r2SCAN+rVV10 gives Cr3Sr2As2O2 [I4/mmm] a largest atomic moment of 3.11 μB, a magnetisation of 0.00 T, a size of the spin polarisation at Fermi level of 0.0 % and a lead of parallel spins over the best other order of -212 meV per magnetic atom. In the lab, Cr3Sr2As2O2 (I4/mmm) shows an ordered moment of 3.1 μB (for Cr, 4 K, neutron powder diffraction).
r2SCAN meta-GGA predicts that Ba3HfRe2O9 [P4/mmm] has a net magnetic moment of 0.00 μB per atom.
r2SCAN meta-GGA predicts that rubidium barium aluminum fluoride (RbBaAlF6) [P63mc] has an electronic permittivity by r2SCAN of 2.23.
DFT (PBE) predicts that PtSbS [P213] has a net magnetic moment of 0.00 μB per atom.
HSE06 hybrid DFT predicts that Cs2Pd3S4 [Fmmm] has a theoretical band gap of 2.36 eV.
HSE06 hybrid DFT predicts that lutetium tantalum oxide (LuTaO4) [P2/c] has a theoretical least direct gap of 6.16 eV, a density of 9.40 g/cm³ and an energy above competing phases of -60 meV/atom. Experiment gives LuTaO4 (phase not stated) a density of 9.75 g/cm³.
r2SCAN meta-GGA predicts that BaSeO3 [P21/m] has a density of 5.02 g/cm³, an energy above competing phases of -140 meV/atom and a cohesive energy of 4.68 eV/atom.
r2SCAN+U predicts that calcium nickel fluoride (Ca2Ni3F12) [P312] has a theoretical least direct gap of 1.47 eV.
r2SCAN+rVV10 predicts that PdS2Cl6 [C2/m] has a volume of 25.8 Å³ per atom.
r2SCAN meta-GGA gives lanthanum yttrium selenide (La2Y4Se11) [Pm] a volume of 25.0 Å³ per atom.
HSE06+D3 predicts that copper gallium iodide (Cu2GaI5) [C2] has a volume of 31.4 Å³ per atom.
HSE06 hybrid DFT predicts that potassium hafnium rhenium oxide (KHfReO6) [Ima2] has a theoretical least direct gap of 3.51 eV.
HSE06 hybrid DFT gives Au3ScCl6 [C2/m] a theoretical band gap of 3.02 eV.
DFT (PBE) gives intermetallic Ca2CdPb [Fm-3m] a volume of 29.5 Å³ per atom.
the RPA on formation and cohesion (on PBEsol's orbitals) predicts that magnesium vanadium nitride (Mg2VN3) [Cmc21] has a formation energy by the RPA of -0.96 eV per atom and a cohesive energy by the RPA of 4.67 eV per atom.
r2SCAN meta-GGA predicts that CsMn2AsS [Cmcm] has a largest atomic moment of 3.96 μB, a magnetisation of 0.00 T and a lead of parallel spins over the best other order of -443 meV per magnetic atom.
r2SCAN+U gives potassium manganese molybdenum oxide (K4MnMo3O12) [P1] a theoretical band gap of 3.01 eV.
r2SCAN meta-GGA predicts that CsTh2Se6 [Immm] has a volume of 31.3 Å³ per atom.
r2SCAN meta-GGA predicts that lithium lutetium aluminum oxide (Li2LuAlO4) [I-42m] has a net magnetic moment of 0.00 μB per atom.
r2SCAN meta-GGA gives barium lead vanadium oxide (Ba3Pb3V4O16) [P1] a volume of 15.5 Å³ per atom.
r2SCAN meta-GGA gives rhombohedral AlF3 a shear modulus of 69.1 GPa and a Young's modulus of 137 GPa.
r2SCAN meta-GGA gives Li3SCl [P63mc] a net magnetic moment of 0.00 μB per atom.
r2SCAN meta-GGA gives Mn2LiTeO6 [Pc] a net magnetic moment of 0.00 μB per atom.
r2SCAN meta-GGA predicts that Fe3Mn3BAs2 [P-62m] has a formation energy of -0.26 eV per atom.